Simulation summary

Calculations on ZnSb2O6 (P42/mnm) with BLYP yield a unit-cell parameter a of 4.806 Å and a cell parameter along the c axis of 9.507 Å. As measured, ZnSb2O6 (P42/mnm) has a = 4.66, c = 9.24 Å (tetragonal).
Calculations on I4 S1 Tl6 (P4/mnc, #128) with AM05 yield a unit-cell parameter a of 9.360 Å and a cell parameter along the c axis of 9.767 Å. When it is measured, a = 9.176, c = 9.588 Å (293 K, diffraction).
With B3LYP, we obtain for Sr2SnSe5 (P21212) a unit-cell parameter a of 12.301 Å, a b-axis lattice constant of 17.192 Å and a cell parameter along the c axis of 8.934 Å. Experiment gives Sr2SnSe5 (P21212) a = 12.057, b = 16.583, c = 8.639 Å (293 K, diffraction, on the paper's own axes).
With r2SCAN+rVV10, we obtain for rhombohedral Bi2Te3 a unit-cell parameter a of 4.393 Å and a cell parameter along the c axis of 31.470 Å. In the lab, it shows a = 4.387, c = 30.498 Å (rhombohedral tetradymite, hexagonal setting, powder X-ray diffraction).